Calculated properties

According to MACE-MPA-0 (machine-learned potential), Ni2Sn3 (P-3m1) has a bulk modulus K of 81 GPa.
According to r²SCAN, SrCd₂P₂ (P-3m1) has a bulk modulus K of 60 GPa.
At the SevenNet-l3i5 (machine-learned potential) level, Eu₂HgSeTe₂ (I4/mmm) shows a bulk modulus K of 33 GPa.
According to PET-OMAD-S+D3(BJ) (machine-learned potential), Hf₃PtSe₈ (P-1) (atomic ordering with P-1 symmetry) has a bulk modulus K of 45 GPa.
According to EAM (force field), TaMoNiAl (F-43m) has a bulk modulus K of 119 GPa.
At the SevenNet-0 (machine-learned potential) level, antifluorite K₂O shows a bulk modulus K of 27 GPa.
According to GGA-PBEsol, Sr₂In (P-62m) has a bulk modulus K of 23 GPa.
According to PET-MAD-S 1.6 (machine-learned potential), In3GaNSb3 (Pm) has a bulk modulus K of 53 GPa.
At the MACE-MPA-0 (machine-learned potential) level, CoMo2Ni3GeSi5 (P4mm) shows a bulk modulus K of 157 GPa.
According to GGA-PBEsol, BaLiSi (P6₃/mmc) has a bulk modulus K of 29 GPa.
At the HSE level, CuReO₄ (I4₁cd) shows a bulk modulus K of 35 GPa. Experiment gives CuReO4 (I41cd) a bulk modulus of 26 GPa (295 K, synchrotron X-ray diffraction in a diamond anvil cell with helium).
According to r²SCAN+rVV10, ZrS₂ (R-3m) has a bulk modulus K of 37 GPa. When ZrS2 (P-3m1) is measured, the bulk modulus is 32.7 GPa (powder, synchrotron XRD without pressure medium).
At the rVV10 level, CH₃PbNO (Pnma) shows a bulk modulus K of 13 GPa.
According to r²SCAN, NbO₂ (C2/m) has a bulk modulus K of 183 GPa. Experiment gives NbO2 (phase not stated) a bulk modulus of 236 GPa (298 K, adiabatic).
At the LDA level, Rb₃CoH₆ (Fm-3m) shows a bulk modulus K of 33 GPa.
According to BEEF-vdW, Rb₂K₂HgP₂ (R-3m) has a bulk modulus K of 15 GPa.